First-principles data

alpha-germanium monotelluride (R3m, rhombohedral) | r2SCAN+rVV10 | volume 27.2 Å³ per atom [experimental value: GeTe (Fm-3m): volume 27.27 Å³/atom (diffraction)]
Co₃Fe (Pm3̄m, cubic) | DFT (LDA) | net magnetic moment 1.78 μB per atom